{"formula": "double perovskite BiLuSr2O6", "xc": "r²SCAN+rVV10", "mass per unit volume [g/cc]": 7.57, "energy relative to the most stable decomposition products [meV/atom]": -60, "atomisation energy per atom [eV atom⁻¹]": 5.56}
{"formula": "TiZr3Pb4O12(101)", "sg": "P1", "xc": "r2SCAN meta-GGA", "specific surface energy [J m⁻²]": 1.03}
{"formula": "Al3Hf2C4", "sg": "P6_3/mmc", "xc": "r2SCAN meta-GGA", "volume [Å³/atom]": 11.7}
{"formula": "Sc5Sb4Te", "sg": "Immm", "xc": "the bands' velocities (r²SCAN, with PBEsol's spin-orbit correction)", "Drude plasma frequency from r2SCAN, SOC-corrected where applicable [eV]": 2.99}
{"formula": "Al2MgSiN4", "sg": "I-42m", "xc": "a thermal average over PBEsol's bands (fitted to HSE06's)", "m*h,cond (HSE06 bands) [m_0]": 2.335}
{"formula": "MnSb4O12", "sg": "P2", "case": "temperature: 300", "xc": "HSE06 hybrid DFT", "remark": "without scattering by spins", "HSE06 BTE lattice thermal conductivity κL in the best-conducting direction at 300 K [W/m·K]": 7.05, "κL,avg (300 K, isotopically pure, BTE, HSE06) [W/m·K]": 5.23, "BTE-calculated a-axis lattice thermal conductivity κL at T = 300 K at the HSE06 level [W/m·K]": 5.04, "HSE06 phonon thermal conductivity in the b direction at 300 K from Boltzmann transport theory [W/m·K]": 3.59, "lattice part of the thermal conductivity parallel to c at 300 K (Boltzmann transport theory, HSE06 hybrid DFT) [W/m·K]": 7.02}
{"formula": "Ga3Rh4La2", "sg": "Cmce", "xc": "r2SCAN meta-GGA", "phonon-limited electrical resistivity at 300 K in the lowest-resistivity direction [micro-ohm cm]": 56.22}
{"formula": "CuHfSi", "sg": "Pnma", "xc": "r2SCAN meta-GGA", "mass per unit volume [g/cc]": 9.98, "energy relative to the most stable decomposition products [meV/atom]": -37, "atomisation energy per atom [eV atom⁻¹]": 5.61, "density of states at the Fermi level [per eV per atom]": 0.39}
{"formula": "Heusler AlZrCu2", "sg": "Fm-3m", "xc": "anisotropic Eliashberg theory in r²SCAN", "r2SCAN superconducting critical temperature from the anisotropic Eliashberg equations [K]": 0.1}
{"formula": "α-WB(001)", "xc": "GGA-PBEsol", "specific surface energy [J m⁻²]": 3.04}
{"formula": "AlFe3Y2", "sg": "R-3m", "xc": "r2SCAN meta-GGA", "modulus of rigidity [GPa]": 56, "E-modulus [GPa]": 137}
{"formula": "IrEuNaH6", "sg": "F-43m", "xc": "r2SCAN meta-GGA", "formation energy [eV atom⁻¹]": -0.64}
{"formula": "Ta2AlC MAX phase", "sg": "P63/mmc", "experiment": "bulk modulus 251 GPa (by compression in a diamond-anvil cell)", "xc": "r2SCAN meta-GGA", "bulk modulus B0 [GPa]": 208}
{"formula": "Ti3GaN", "sg": "Pm-3m", "xc": "r2SCAN meta-GGA", "mass per unit volume [g/cc]": 5.51, "energy relative to the most stable decomposition products [meV/atom]": 111, "atomisation energy per atom [eV atom⁻¹]": 5.40, "density of states at the Fermi level [per eV per atom]": 0.82}
{"formula": "ZnMgCaAs2", "sg": "P3m1", "xc": "r2SCAN meta-GGA", "lattice thermal conductivity κa at 300 K from r2SCAN BTE calculations [W/m·K]": 4.81, "lattice thermal cond. κ_latt ∥ b (T = 300 K, r2SCAN, Boltzmann eq.) [W/m·K]": 4.81, "κL,c(300 K) from DFT (r2SCAN) + phonon BTE [W/m·K]": 3.23, "phonon mean-free-path at a normalised accumulated thermal conductivity of 0.5 at 300 K (Peierls–Boltzmann equation, r²SCAN) [nm]": 20.1, "directionally averaged lattice thermal conductivity κl at 300 K for a monoisotopic composition (Peierls–Boltzmann equation, r2SCAN) [W/m·K]": 4.37, "r2SCAN BTE 4ph share of heat-carrying phonon scattering at T = 300 K [%]": 9.8}
{"formula": "ScNi2B2C", "sg": "I4/mmm", "xc": "r²SCAN, from the optical spectrum", "ħω_p (Drude) [eV]": 4.56}